Simulation summary

When TaNi3 (I4/mmm) is measured, the volume is 12.26 Å³/atom (diffraction). According to SevenNet-l3i5 (machine-learned potential), D022 TaNi3 [I4/mmm] has an average volume per atom of 12 Å^3/atom.
According to PET-OMat-S (machine-learned potential), In3Pt2 intermetallic [C2/m] has an average volume per atom of 21 Å^3/atom.
At the AM05 level, the barium strontium niobium oxide BaSrNb2O6 [Fm-3m] shows an average volume per atom of 13 Å^3/atom.
According to MACE-MPA-0 (machine-learned potential), Hf4AgC2S [P-6m2] has an average volume per atom of 16 Å^3/atom.